Computed values

Measurements on PbCrO4 (P21/c) find b = 7.41, c = 6.779 Å (monazite-type monoclinic, 300 K, P21/n setting, powder XRD, on the paper's own axes).
Q: What does optB88-vdW give for monazite-type lead(II) chromate?
A: The a-axis length is 6.844 Å, the b lattice parameter is 7.468 Å, the unit cell dimension c is 8.765 Å and the β is 127.34 deg.

Task: estimate the revTPSS result for Ru2VSi in Fm-3m.
Answer: heat of formation -0.64 eV per atom

When Pt5Se4 (P21/c) is measured, a = 6.577, b = 4.61, c = 11.122 Å (X-ray diffraction, on the paper's own axes).
Task: estimate the r2SCAN+D3 result for luberoite (Pt<sub>5</sub>Se<sub>4</sub>).
Answer: a-axis length 6.596 Å, b lattice parameter 4.620 Å, unit cell dimension c 11.145 Å and β 101.57 deg

In the lab, SrCl2 (Fm-3m) shows a = 6.98 Å (C1 (fluorite or antifluorite type)).
Q: What does HSE06 give for cubic strontium dichloride?
A: The a-axis length is 7.010 Å.

As measured, SbSeI (Pnma) has a formation enthalpy of -77.31 kJ/mol (powder, 298 K, electromotive force).
Task: estimate the rVV10 result for SbSeI in Pnma.
Answer: heat of formation -0.31 eV per atom

As measured, V5O9 (P-1) has a = 5.47 Å (four-circle X-ray diffraction, on the paper's own axes).
Q: What does r2SCAN+D3 give for Magnéli phase V<sub>5</sub>O<sub>9</sub>?
A: The a-axis length is 5.466 Å, the b lattice parameter is 6.963 Å, the unit cell dimension c is 8.342 Å, the α is 69.40 deg, the β is 74.99 deg and the angle between the a and b axes is 70.63 deg.

In the lab, BaWO4 (I41/a) shows a static permittivity of 8 (ceramic, microwave frequency).
Task: estimate the revPBE+D3 result for scheelite-type BaWO4 in I41/a.
Answer: static dielectric constant ε<sub>0</sub> 9.5

In experiments on BiSBr (Pnma), the volume is 26.00 Å³/atom (diffraction).
Task: estimate the vdW-DF-cx result for demicheleite-(Br) (bismuth thiobromide) in Pnma.
Answer: V/N 26.7 Å³ per atom

In experiments on BaCO3 (Pnma), a = 6.434, b = 5.316, c = 8.906 Å (diffraction, on the paper's own axes).
Q: What does vdW-DF2 give for aragonite-type barium carbonate?
A: The a-axis length is 6.562 Å, the b lattice parameter is 5.432 Å and the unit cell dimension c is 9.077 Å.

In the lab, TlTaS3 (Pnma) shows a band gap of 0.78 eV (chain structure of edge-sharing double octahedra, powder, optical measurement).
Q: What does HSE06+D3 give for TlTaS<sub>3</sub> in Pnma?
A: The calculated smallest direct band-gap energy E<sub>g</sub>,dir is 0.74 eV.

Task: estimate the revTPSS result for chalcopyrite copper indium ditelluride.
Answer: single-crystal elastic constant C33 63.4 GPa, single-crystal elastic constant C44 27.1 GPa and single-crystal elastic constant C66 27.7 GPa

Q: What does SCAN give for MAX-phase Ti<sub>2</sub>GeC?
A: The heat of formation is -0.91 eV per atom.

Task: estimate the HSEsol result for HoIr in Pm-3m (remark: 4f moments left out).
Answer: Ir spin magnetic moment m<sub>s</sub> 0.26 μB

Task: estimate the r2SCAN0 result for WOCl4 in I4 (remark: without LO-TO splitting).
Answer: highest Γ-point phonon frequency 904 1/cm

Task: estimate the BLYP result for calcite-type cadmium(II) carbonate.
Answer: effective isotropic shear modulus μ 30.7 GPa, aggregate Young's modulus 82.0 GPa, ν<sub>iso</sub> 0.336, single-crystal elastic constant C11 153 GPa, single-crystal elastic constant C12 77.0 GPa and single-crystal elastic constant C13 59.2 GPa

In the lab, CsI (Pm-3m) shows a refractive index of 1.8 (298 K, Tl-activated).
Task: estimate the PBE0 result for CsCl-type CsI in Pm-3m (remark: of the electrons alone, at long wavelengths).
Answer: refractive index n 1.74 and optical birefringence 0.000